DFT results

DFT (r2SCAN) gives MnO2 (Pnnm) a largest on-site spin moment of 2.523 Bohr magnetons. Experimentally, MnO2 (P42/mnm) has an ordered moment of 2.34 μB (for Mn).
rMS-RPBEl gives TiIn6 (Fm-3m, no. 225) (lattice parameters set to ZrIn6 values) (remark: doubtful) a largest on-site spin moment of 0.329 Bohr magnetons.